1. CdK$_{2}$GeS$_{4}$ (space group I$\bar{4}$2m, no. 121): HSE06 hybrid DFT CBM effective mass 0.30 mₑ
2. zinc-blende ScN (space group F-43m): optB86b-vdW incompressibility 146 GPa [experimental value: ScN (Fm-3m): bulk modulus = 221 GPa (powder, synchrotron XRD in a diamond anvil cell to 53.9 GPa)]
3. BiCuCa (space group P4/nmm, no. 129): GGA-PBEsol unit-cell edge length a 4.526 Å, lattice constant c 6.917 Å, density 7.326 g/cm³, average nearest-neighbor distance ⟨d$_{NN}$⟩ 2.866 Å, minimum nearest-neighbour distance 2.781 Å
4. Zn$_{3}$Zr$_{3}$N (space group Fd$\bar{3}$m, no. 227), Cd atom occupying a Zr lattice site, substituted fraction x = 1/12: HSE06 hybrid DFT ΔE$_{sub}$ 2.15 eV
5. ordered Ta$_{0.8}$Nb$_{0.2}$ (space group I4/m, no. 87), (001) face, t$_{film}$ = 6.6 Å: PET-OMat-S (machine-learned potential) specific surface energy 2.53 J/m2
6. FrLuSe2 (space group R-3m): HSE06 hybrid DFT calculated VBM–CBM gap 2.65 eV
7. Mg$_{4}$Ca$_{3}$ (space group P6$_{3}$/m, no. 176): MACE-MPA-0 (machine-learned potential) formation enthalpy -0.03 eV atom⁻¹
8. ordered Ba$_{0.5}$Sr$_{0.5}$ (space group P$\bar{3}$m1, no. 164), (10$\bar{1}$0) face, t$_{film}$ = 11.0 Å: r2SCAN meta-GGA average nearest-neighbor distance ⟨d$_{NN}$⟩ 4.285 Å, extent of the slab's atomic coordinates along the surface normal 9.061 Å, minimum nearest-neighbour distance 4.203 Å
9. ordered Mg$_{0.5}$Zn$_{0.5}$Te$_{0.375}$Se$_{0.625}$ (space group P1, no. 1): mBJ CBM effective mass 0.23 mₑ
10. Sn$_{2}$Ni$_{4}$YLa (space group P$\bar{6}$m2, no. 187), Cu atom occupying a Ni lattice site (next to 1 La, 4 Ni, 3 Sn and 3 Y), substituted fraction x = 1/16: BEEF-vdW (remark: doubtful: it includes the strain energy of another functional's geometry) ΔE$_{sub}$ 0.22 eV
11. SnNbHf (space group I4/mmm, no. 139): rev-vdW-DF2 mean density of states in a window of roughly ±0.2 eV centred on E$_{F}$ 0.525 states/eV per atom
12. CsNaCuP (space group P21/m), Sn substituting for P, 1 in 8: r2SCAN+rVV10 ΔE$_{sub}$ 1.87 eV
13. IrZr$_{2}$P (space group P2$_{1}$/m, no. 11): GGA-PBEsol Debye temperature from elastic wave velocities 356.6 K
14. MgB$_{7}$ (space group Imma, no. 74), Sc atom occupying a Mg lattice site (12-fold site), substituted fraction x = 1/4: GGA-PBEsol ΔE$_{sub}$ -0.94 eV
15. Fe3Ge (space group Fm-3m), Ag substituting for Fe (next to 4 Fe and 4 Ge), 16.7% Ag: HSE06 hybrid DFT mean density of states in a window of roughly ±0.4 eV centred on E$_{F}$ 0.254 states/eV per atom, near-E$_{F}$ spin polarization -16.75 %, total spin magnetic moment of the cell 13.79 Bohr magnetons, maximum spin magnetic moment on a single atom 2.991 Bohr magnetons
16. BaMg2FeH8 (space group P-3m1), (10-10) surface, 11.7 Å film: GGA-PBEsol valence band maximum below the vacuum level 3.87 eV